Calculated properties

ScGa3Al2N6 (space group P-4m2, no. 115), neutral N vacancy defect (site 2 of 3), 48 atoms per supercell; HSE06 hybrid DFT (remark: doubtful: the run may have ended in a false, metastable or unconverged electronic or spin state); calculated widest DOS gap near the Fermi level EF 2.538 eV; net spin magnetization integrated over the cell 0.000 μ_B; largest local spin magnetic moment μ_spin 0.000 μ_B
Ca5ZnIn4, film, in (110) orientation,, approximately 8 Å thick, with Al on the outermost In sites; DFT (PBEsol); average nearest-neighbor distance ⟨dNN⟩ 3.152 angstrom; z_max − z_min of the atomic positions 5.599 angstrom; minimum distance d_min from a substitution site to any atom in the rest of the slab 3.085 angstrom
RhPtSi (space group F-43m, no. 216), neutral Pt-on-Rh antisite, 48 atoms per supercell; DFT-LDA; density of states N(E) averaged over approximately EF ± 0.4 eV 0.292 states/eV per atom
Ba3MnNb2O9 (space group P-3m1, no. 164); vdW-DF2; largest local spin magnetic moment μ_spin 4.371 μ_B; vs experimental value: ordered moment 4.91 μB (for Mn, 1.5 K, neutron powder diffraction)
Ba2CoZnN (space group P4/mmm), Ir substituting for Co, 1 in 6; PET-OMat-S (machine-learned potential); ΔE_sub -0.73 eV
Pt9InSn2 (space group P4/mmm), Au substituting for Pt (site 3 of 4), 1 in 36; DFT (PBEsol); density of states N(E) averaged over approximately EF ± 0.4 eV 0.417 states/eV per atom
Cu3Sn (space group P63/mmc, no. 194), Mg incorporated on the Sn sublattice, sublattice concentration 1/6; r2SCAN meta-GGA; density of states N(E) averaged over approximately EF ± 0.4 eV 0.279 states/eV per atom
Lu2Ti2O7 (space group C2/m), neutral Ti vacancy, 33-atom cell; DFT (PBEsol); net spin magnetization integrated over the cell 4 μ_B; largest local spin magnetic moment μ_spin 0.742 μ_B
Cs4Pb2Cl4IBr3 (space group Amm2, no. 38); BEEF-vdW; ΔHf -1.74 eV atom⁻¹
BaLaZn2Si2 (space group P-3m1, no. 164); HSE06 hybrid DFT; density of states N(E) averaged over approximately EF ± 0.4 eV 0.427 states/eV per atom
Ba2TeH2 (space group I4/mmm), (100) surface, 13.0 Å film; r2SCAN meta-GGA; surface energy σ 0.79 J/m^2
BaRh2Sn (space group P63/mmc, no. 194); BLYP; calculated E_gap 0.00 eV
BC8 Si, substitutional Be dopant, sublattice concentration 1/64; r2SCAN meta-GGA; calculated electronic gap between occupied and empty levels 0.000 eV
Hf2Nb4CN5 (space group P3m1), neutral Nb vacancy (site 1 of 4), 48-atom cell, from the pure elements; DFT (PBEsol); ΔEf 4.49 eV
AgAlTe2, film, in (010) orientation,, film thickness ~9 Å, {110}-oriented with respect to the parent cubic axes, Se in place of the outermost Te; PBEsol+D3(BJ); calculated minimum vertical band gap 1.113 eV
Hf3Zr13W2P18 (space group P1, no. 1), middle dopant pair; r2SCAN meta-GGA (remark: doubtful); pair interaction energy E_int (negative values indicate attraction) -0.426 eV